Computed values

Crystal	Symmetry	System	experiment	Method	Remark	Result
CsPbSnF5	Fmmm, orthorhombic	-	-	PET-MAD-S 1.6 (machine-learned potential)	-	volume 20.7 Å³ per atom
In3GaSb4	P-43m	-	-	GGA-PBE	-	lowest optical phonon at the zone centre (negative if imaginary) 34.25 cm⁻¹
Ir	-	-	volume = 14.15 Å³/atom (diffraction)	LDA	doubtful	volume 13.8 Å³ per atom
CoIrPAs	Pmm2, orthorhombic	-	-	r²SCAN	-	formation energy -0.24 eV per atom
Ti2AlC MAX phase	P6_3/mmc, hexagonal	pressure: 6 GPa	-	GGA-PBE	without LO-TO splitting	highest zone-center phonon 665 cm⁻¹
TaTi3Zn2Si2	Cmme, orthorhombic	-	-	optB88-vdW	doubtful: it includes the strain energy of another functional's geometry	energy relative to the Fmm2 order -3.940 meV/atom
Zr2Ta	P3m1	-	-	PET-MAD-S 1.6 (machine-learned potential)	-	bulk modulus 105 GPa
NiAgCu2	I-4m2	-1.2% uniaxial strain along [110]	-	LDA	-	density of states within about 0.2 eV of the Fermi level 0.461 states/eV per atom; mean Fermi velocity 5.959 10⁵ m/s; energy relative to the unstrained cell 0.944 meV/atom; uniaxial stress, positive in tension -2.106 GPa
W2Te	P-3m1, trigonal	-	-	LDA	-	volume 17.6 Å³ per atom
LaAu	Cmcm, orthorhombic	pressure: 1 GPa	LaAu (Cmcm): a = 3.95, b = 11.2, c = 4.78 Å (on the paper's own axes)	GGA-PBEsol	-	lattice constant a 3.917 Å; lattice constant b 11.31 Å; lattice constant c 4.735 Å; density 10.63 g/cm³; mean distance to the nearest neighbour 3.093 Å; shortest distance from Au to its first shell of neighbours 3.059 Å
PbSn3O4	Cm, monoclinic	-	-	r2SCAN+rVV10	doubtful: it includes the strain energy of another functional's geometry	formation energy -1.33 eV per atom
LuMo2FeO8	P1	-	-	PBE+U	-	formation energy -2.41 eV per atom